DFT results

[HSE06] MgCu2SiSe3Te [Cm]: volume per atom = 23.6 A^3/atom
[AM05] 4H-Au [P6_3/mmc], P63/mmc starting geometry: volume per atom = 16.9 A^3/atom; vs expt.: Au (Fm-3m): volume = 16.96 Å³/atom (diffraction)
[N12] rhombohedral SrCu2Cd intermetallic [R-3m]: volume per atom = 22.4 A^3/atom
[r2SCAN] monoclinic sodium iron sulfide (NaFeS2) [C2/m] (remark: not the ground state; doubtful): volume per atom = 19.1 A^3/atom; vs expt.: NaFeS2 (I222): volume = 22.84 Å³/atom (diffraction)
[PBEsol+D3] orthorhombic SnSTe [I2_12_12_1] (remark: doubtful: it relaxed to a cell whose proportions differ from the given one's by over 8%): volume per atom = 30.9 A^3/atom
[r2SCAN] rhombohedral Hf2Ti3Ir intermetallic [R-3m]: volume per atom = 18.0 A^3/atom
[PBEsol] tetragonal lithium copper gallium selenide (LiCuGa2Se4) [I-42m]: volume per atom = 22.0 A^3/atom
[PET-OMat-S (machine-learned potential)] wurtzite BeSe: volume per atom = 17.4 A^3/atom
[r2SCAN] tetragonal yttrium scandium indium nitride (YScIn2N4) [I4/mmm], at 4 GPa: volume per atom = 12.6 A^3/atom
[BEEF-vdW] Mg2Cd3S2Se3 [R3m]: volume per atom = 27.5 A^3/atom
[LDA] tetragonal CaCu2Si2N [I4/mmm]: volume per atom = 14.1 A^3/atom
[PBEsol] tetragonal BaPdGa3 intermetallic [I4mm]: volume per atom = 21.3 A^3/atom
[PET-OMAD-S (machine-learned potential)] orthorhombic Al4N3As [Pmm2]: volume per atom = 12.7 A^3/atom
[r2SCAN+D3(BJ)] trigonal WReS3Te [P3m1]: volume per atom = 19.2 A^3/atom
[r2SCAN+D3(BJ)-ATM] tetragonal InGaAsP [P-4m2], ε_[001] = +1.5%, uniaxial: volume per atom = 24.0 A^3/atom
[r2SCAN+rVV10] C49 ZrSi2, -2% (001) biaxial strain: volume per atom = 16.2 A^3/atom; vs expt.: unstrained ZrSi2 (Cmcm): volume = 16.71 Å³/atom (diffraction)
[PBEsol] K2Mg2PAs [P4mm]: volume per atom = 25.5 A^3/atom
[HSE06] WTaAl10 [P312]: volume per atom = 15.6 A^3/atom
[TM] MgMoBr6 [R-3]: volume per atom = 26.3 A^3/atom
[PBEsol] TiSi2-type RuAl2, ε_[010] = -1.5%, uniaxial: volume per atom = 13.6 A^3/atom
[PBEsol] orthorhombic NbMo5 intermetallic [Cmmm]: volume per atom = 15.6 A^3/atom
[HSE12s] monoclinic manganese bismuth iodide (Mn3BiI3) [Pm] (remark: not the ground state; doubtful: it relaxed to a cell whose proportions differ from the given one's by over 8%): volume per atom = 41.1 A^3/atom
[HISS] delafossite CuInO2 [R-3m]: volume per atom = 13.5 A^3/atom; vs expt.: volume = 13.60 Å³/atom (diffraction)
[HSE06+D3(BJ)] Al2NP [R3m], -3.6% biaxial strain in the (0001) plane: volume per atom = 13.7 A^3/atom